Task: estimate the HSE06 result for MgSnN2 (magnesium tin nitride) (space group P4/m, tetragonal).
Answer: calculated E_gap 2.1 eV
Experimentally, MgSnN2 (alloy, Fm-3m) has a band gap of 2.3 eV.

Q: What does DD-r²SCANH with spin-orbit coupling give for rutile-type zirconium oxide?
A: The calculated E_gap is 6.0 eV.
In the lab, ZrO2 (phase not stated) shows a band gap of 5.8 eV.

Task: estimate the rev-vdW-DF2 result for Zr3As2Se2 (space group R-3m, rhombohedral).
Answer: calculated E_gap 0.0 eV

Q: What does G0W0 with spin-orbit coupling give for K8Bi3Ta5O24 (space group C2/m)?
A: The calculated E_gap is 3.5 eV.

Task: estimate the HSE06 result for WNiSe2Cl2 (space group P3m1, trigonal).
Answer: calculated E_gap 1.5 eV

Task: estimate the HSE06 result for BeAl2O4 (beryllium aluminum oxide) (space group Fd-3m, cubic).
Answer: calculated E_gap 8.6 eV
Experiment gives BeAl2O4 (Pnma) a band gap of 9.0 eV (single crystal, 300 K, estimate from VUV reflection and luminescence excitation spectra).

Q: What does r2SCAN give for ZrB (zirconium monoboride) (space group R-3m, rhombohedral)?
A: The calculated E_gap is 0.0 eV.
Experimentally, ZrB (cubic, Fm-3m) has a band gap of 0 eV (a metal, no gap).

Task: estimate the HSE06 result for PbBa2 (space group P6_3/mmc, hexagonal).
Answer: calculated E_gap 0.0 eV

Task: estimate the HSE06+D3 result for As2Se2S (space group R-3m).
Answer: calculated E_gap 0.7 eV
When As2Se2S (amorphous) is measured, the optical gap is 1.62 eV (298 K, photon energy where absorption coefficient is about 8 cm-1, optical transmission).

Task: estimate the HSE06 result for calcite-type chromium(III) borate.
Answer: calculated E_gap 4.5 eV

Task: estimate the r²SCAN+rVV10 result for SiP (silicon monophosphide) (space group P-6c2, hexagonal).
Answer: calculated E_gap 0.9 eV
In the lab, SiP (Cmc21) shows a band gap of 1.71 eV.

Q: What does r2SCAN give for BeCd3Te4 (space group I-42m, tetragonal)?
A: The calculated E_gap is 1.6 eV.

Task: estimate the r2SCAN result for K2BiVO6 (space group P212121).
Answer: calculated E_gap 1.9 eV

Task: estimate the G0W0 with spin-orbit coupling result for WONI (space group Pnma, orthorhombic).
Answer: calculated E_gap 1.1 eV

Q: What does GW (G₀W₀@r²SCAN) give for LiHfPtGa (space group F-43m) (start: r²SCAN)?
A: The calculated E_gap is 1.7 eV.

Q: What does HSE06 give for CdSb2 (space group Pna21)?
A: The calculated E_gap is 1.2 eV.

Task: estimate the r2SCAN result for Ti3CdN (space group Pm-3m) (no spin).
Answer: calculated E_gap 0.0 eV

Q: What does r²SCANh give for WSr2O5 (space group Pnma, orthorhombic)?
A: The calculated E_gap is 4.2 eV.
As measured, WSr2O5 (Pna21) has a band gap of 4.0 eV (powder, UV-vis diffuse reflectance).

Q: What does HSE06 give for Ba2PbTiO6 (space group Fm-3m)?
A: The calculated E_gap is 3.0 eV.

Task: estimate the PBE0 result for Ti3Mg2O8 (space group P1, triclinic).
Answer: calculated E_gap 5.4 eV

Q: What does HSE06+D3 give for (NO)(BF4) (space group Pnma)?
A: The calculated E_gap is 4.8 eV.

Task: estimate the HSE06 result for Rb2Mo2O7 (rubidium dimolybdate) (space group P-3m1, trigonal).
Answer: calculated E_gap 5.5 eV

Task: estimate the an optimally tuned hybrid with spin-orbit coupling result for AuSrO2 (space group C2/m, monoclinic).
Answer: calculated E_gap 3.1 eV

Task: estimate the r²SCAN+U result for TiPtO4 (space group I4_1md, tetragonal).
Answer: calculated E_gap 1.1 eV